Computed values

At the MACE-MPA-0+D3(BJ) (machine-learned potential) level, lanthanum lutetium oxide (LaLuO3) [P-3m1, #164] (at 1.5 GPa) shows a volume of 14.0 Å³/atom. At the HSE06@PBE level, W3MoS4Se4 [Pmm2, #25] (at 0.5 GPa) shows a theoretical smallest direct gap of 1.326 eV. According to DFT-PBE, the lutetium cobalt manganese oxide LuCoMnO4 [R3m, #160] (-4.5% biaxial strain in the (0001) plane) has an electronic density of states near the Fermi level (within about 0.2 eV) of 0.186 states/eV per atom, an electron spin polarization in an energy window around EF of -63.58 %, a largest on-site spin moment of 3.414 Bohr magnetons and a direction-averaged in-plane stress σip (positive for tension) of -12.19 GPa. According to PBE0, the lithium vanadium niobium oxide Li2VNbO6 [R-3, #148] (on the lattice of Li2TaNbO6) (remark: doubtful: a control may not isolate what it is meant to, or may not be quite as described) has a theoretical smallest direct gap of 3.227 eV. At the PBE+U level, Na2Co2SO6 [P-1, #2] shows a largest on-site spin moment of 2.670 Bohr magnetons. At the DFT-PBEsol level, a 2D sheet of Sb2Se2Te (+1.5% biaxial strain in its plane) shows an orientationally averaged effective hole mass (harmonic average) of 0.489 m_0, an E_strain of 3.345 meV atom⁻¹ and a mean in-plane stress (σxx + σyy)/2 (negative in compression) of 1.282 N/m. According to DFT-PBE, the Co-Pt-Ni compound CoPt2Ni [Cmmm, #65] (+1.5% biaxial strain in the (100) plane, other dimensions held) (remark: not the ground state) has a net spin moment of 0.00 Bohr magnetons per atom. At the DFT-PBEsol level, BaSrZnO3 [Imm2] (remark: doubtful) shows an effective mass of electrons of 0.59 m_0. According to SevenNet-0 (machine-learned potential), Tl6SiGeF14 [Cmmm, #65] (at 3 GPa) has a volume of 16.3 Å³/atom. At the PET-OMAD-S (machine-learned potential) level, CdO [P42/mnm] (remark: without LO-TO splitting) shows a highest-frequency Γ mode without LO–TO splitting of 476 cm⁻¹. In experiments on CdO (rocksalt, Fm-3m), the highest zone-centre phonon is 262 cm⁻¹ (infrared measurements). According to Stillinger-Weber (force field), a 2D sheet of molybdenum(IV) sulfide (MoS2) (-2.4% biaxial strain in its plane) has an E_strain of 14.54 meV atom⁻¹ and a mean in-plane stress (σxx + σyy)/2 (negative in compression) of -3.672 N/m. At the MACE-MPA-0 (machine-learned potential) level, a 2D sheet of PbHfNP (+1.5% biaxial strain in its plane) shows an E_strain of 4.305 meV atom⁻¹ and a mean in-plane stress (σxx + σyy)/2 (negative in compression) of 1.741 N/m.